Simulation summary

## RbScTeSe (P1)
PBEsol results
static relative permittivity: 16.1

## ZnHOF (Cm)
SevenNet-0+D3(BJ) (machine-learned potential) results
cell volume per atom: 10.3 Å^3/atom
experimental value: ZnHOF (Pnma): volume 9.38 Å³/atom (diffraction)

## TaAlPt₄ (F-43m)
PBEsol results
formation energy: -0.22 eV atom⁻¹

## Ga2AsSb (P3m1), +1.2% uniaxial strain along [11-20]
r2SCAN+D3(BJ) results
cell volume per atom: 25.5 Å^3/atom

## silica (SiO₂) (C222₁), uniaxial strain ε = +1.5% along [001]
r2SCAN+D3(BJ) results
strain energy per atom: 0.582 meV/atom
axial stress under uniaxial loading (tensile positive): 0.821 GPa

## CrRu₂Zn (Fm-3m), at 10 GPa
r2SCAN-L results
calculated energy band gap: 0.00 eV

## YScCu₂Ga₂ (P-3m1), at 3 GPa
vdW-DF-cx results
near-Fermi-level density of states (DOS, window half-width ≈ 0.2 eV): 0.512 states/eV per atom

## Ti6CO2 (P-31m)
PBEsol+DMFT results
maximum long-time d-shell magnetic moment in the paramagnetic phase: 0.136 Bohr magnetons
maximum equal-time d-shell moment: 1.593 Bohr magnetons
quasiparticle mass enhancement: 1.221

## Hg7S6Se (R3m)
PBEsol results
cell volume per atom: 25.8 Å^3/atom

## Ti₂Al (Cmcm)
r²SCAN results
calculated energy band gap: 0.00 eV

## TlSnGaF₆ (P3)
r²SCAN results
formation energy: -2.52 eV atom⁻¹

## ordered Ta₀.₅Nb₀.₅Mo₃ (P4/mmm), (100) biaxial strain, ε = +2%
r²SCAN results
near-Fermi-level density of states (DOS, window half-width ≈ 0.2 eV): 0.487 states/eV per atom
strain energy per atom: 15.11 meV/atom
average of the two in-plane principal stresses (tension taken as positive): 7.279 GPa

## RhAuSn₂ (P-3m1)
LDA results
near-Fermi-level density of states (DOS, window half-width ≈ 0.2 eV): 0.418 states/eV per atom

## YLuInF₇ (Amm2), in the unit cell of LuScInF₇
r²SCAN results
remark: without LO-TO splitting
highest Γ-point phonon frequency: 585 cm^-1

## B2 VRu
r²SCAN results
cell volume per atom: 13.3 Å^3/atom
experimental value: volume 13.50 Å³/atom (diffraction)

## ordered AuSn₀.₅Ge₀.₅Te₂ (Fmm2)
r²SCAN results
near-Fermi-level density of states (DOS, window half-width ≈ 0.2 eV): 0.125 states/eV per atom

## HgMgZnS2Se (Pm)
HSE06 results
maximum zone-centre phonon frequency ω_max of the modelled cell: 342.1 cm^-1
mixing enthalpy with respect to R3m HgZn₂S₂Se and R3m HgMg₂S₂Se: 4.017 meV/atom

## InGaTe2 (R-3m)
r²SCAN results
basal-plane ρλ: 13.26 10⁻¹⁶ Ω m²
(ρλ)_c: 14.19 10⁻¹⁶ Ω m²

## NaGeP (P3m1)
LDA results
formation energy: -0.29 eV atom⁻¹

## InGaAlP₃ (P3m1), (0001) biaxial strain, ε = +1.5%
LDA results
calculated energy band gap: 0.87 eV

## Mo₂Cu (I4/mmm)
PET-MAD-S 1.6 (machine-learned potential) results
elastic constant C44: 70.64 GPa
VRH Poisson's ratio: 0.322
longitudinal wave velocity of the polycrystalline aggregate: 5.755 km s⁻¹
transverse elastic wave velocity in the polycrystal: 2.950 km s⁻¹
Debye temperature Θ_D from the average sound velocity: 402.3 K

## Mg2La (Fd-3m)
r²SCAN results
lowest ω_opt(Γ) (< 0 if imaginary): 66.36 cm^-1

## Ca₂Pt₃Cu (R-3m)
HSE06 results
remark: without LO-TO splitting
highest Γ-point phonon frequency: 239 cm^-1

## Na₂H₄O₂BrI (Pmm2)
PBEsol results
formation energy: -1.27 eV atom⁻¹